Crystal, Symmetry, System, Method, Remark, ω_max(Γ) [1/cm], measured
ordered Sn₀.₄Si₀.₁Ge₀.₅, "R3m, rhombohedral", P = 1 GPa, PET-OMAD-S (machine-learned potential), without LO-TO splitting, 366, -
potassium magnesium rhodium chloride KMgRhCl₆, "P312, trigonal", lattice parameters set to RbMgRhCl₆ values, DFT (r2SCAN), without LO-TO splitting, 330, -
Hf-Pt-Pd-Cu compound HfPtPdCu, "I-4m2, tetragonal", -, PET-OMAD-S (machine-learned potential), without LO-TO splitting, 181, -
potassium lithium platinum oxide K₂Li₂PtO₄, "C2/m, monoclinic", -, DFT-PBEsol, without LO-TO splitting, 704, -
Cd₂OS, "P3m1, trigonal", P = 2 GPa, SevenNet-l3i5 (machine-learned potential), without LO-TO splitting, 387, -
magnesium silver chloride MgAgCl₃, "R-3, rhombohedral", -, DFT (r2SCAN), without LO-TO splitting, 292, -
MgAg₂GeSe₄, "I-4, tetragonal", -, hybrid DFT (HSE06), without LO-TO splitting, 277, -
ordered PdTeI₀.₅Br₁.₅, "Pm, monoclinic", -, rev-vdW-DF2, without LO-TO splitting, 208, -
yttrium nickel silicide YNi₂Si₂, "I4/mmm, tetragonal", +2% equibiaxial strain in (110), DFT (r2SCAN), without LO-TO splitting, 357, -
lithium silver chloride Li₂AgCl₃, "Immm, orthorhombic", -, hybrid DFT (HSE06), without LO-TO splitting, 374, -
Ag-Ta-Cu compound AgTaCu₂, "P-6m2, hexagonal", -, PET-OMAD-S (machine-learned potential), without LO-TO splitting, 228, -
chromium germanide Cr₃Ge, "Pm-3n, cubic", -, SG4, without LO-TO splitting, 331, -
Ag₃PO₄, "P-3m1, trigonal", "+1% strain along the [11-20] axis, no transverse cell relaxation", hybrid DFT (HSE06), without LO-TO splitting, 1024, -
Ag₂ZnSiSTe₃, "Cm, monoclinic", lattice parameters set to Ag₂CdSiSTe₃ values, PET-OMAD-S (machine-learned potential), without LO-TO splitting, 410, -
Ti-Nb-Ni-Zn compound TiNbNi₂Zn₂, "P-3m1, trigonal", -, DFT (r2SCAN), without LO-TO splitting, 320, -
L12 VRh₃, -, under uniaxial strain of -0.75% in the [111] direction, MACE-MPA-0 (machine-learned potential), without LO-TO splitting, 205, -
indium gallium aluminum nitride InGaAlN₃, "Cm, monoclinic", -, SevenNet-0 (machine-learned potential), without LO-TO splitting, 660, -
Sc-Ag-Cu-In compound ScAgCuIn, "F-43m, cubic", +2% equibiaxial strain in (001), DFT (r2SCAN), without LO-TO splitting, 218, -
strontium iridium aluminum silicide Sr₂Ir₂AlSi, "P4mm, tetragonal", -3% equibiaxial strain in (001), hybrid DFT (HSE06), without LO-TO splitting, 395, -
2H-NbS₂, -, under uniaxial strain of +3% in the [11-20] direction, r2SCAN+D3(BJ), without LO-TO splitting, 399, "unstrained NbS2 (3-layer polytype, R3m): highest zone-centre phonon = 450 cm⁻¹ (Raman spectroscopy)"
Mg3Hg2Te5, R3m, at 4 GPa, HSEsol, without LO-TO splitting, 304, -
magnesium lead tin telluride Mg₂PbSnTe₄, "P2/m, monoclinic", -, DFT-PBEsol, without LO-TO splitting, 199, -
ordered Mg₀.₂₅Cd₀.₇₅S₀.₅Se₀.₅, "R3m, rhombohedral", -, DFT (r2SCAN), without LO-TO splitting, 306, -
ordered Cd₀.₂₅Hg₀.₂₅Zn₀.₅Se, "P-42m, tetragonal", -, MACE-MPA-0 (machine-learned potential), without LO-TO splitting, 184, -
SrHfN2, P4/nmm, -, PET-OMat-S (machine-learned potential), without LO-TO splitting, 723, -
Au-Cd compound Au₂Cd₃, "R-3m, rhombohedral", -, DFT-PBEsol, without LO-TO splitting, 151, -
Mg₃Zn₃S₂Te₃Se, "Cm, monoclinic", -, DFT (r2SCAN), without LO-TO splitting, 330, -
Ni2C, I4/mcm, -, hybrid DFT (HSE06), doubtful; without LO-TO splitting, 397, -
vanadium antimonide V₃Sb, "Pm-3n, cubic", lattice parameters set to V₃Ge values, DFT-PBEsol, without LO-TO splitting, 341, -
BCl₃, "P6₃/m, hexagonal", P = 1 GPa, r2SCAN+D3(BJ), without LO-TO splitting, 930, -
Ti-Hf-Al compound Ti₆HfAl, "P-6m2, hexagonal", "(0001) biaxial strain, ε_∥ = +1%, ε_⊥ = 0", PET-OMat-S (machine-learned potential), without LO-TO splitting, 243, -
Sn2GeSTe2, P3m1, at 4 GPa, DFT-PBEsol, without LO-TO splitting, 206, -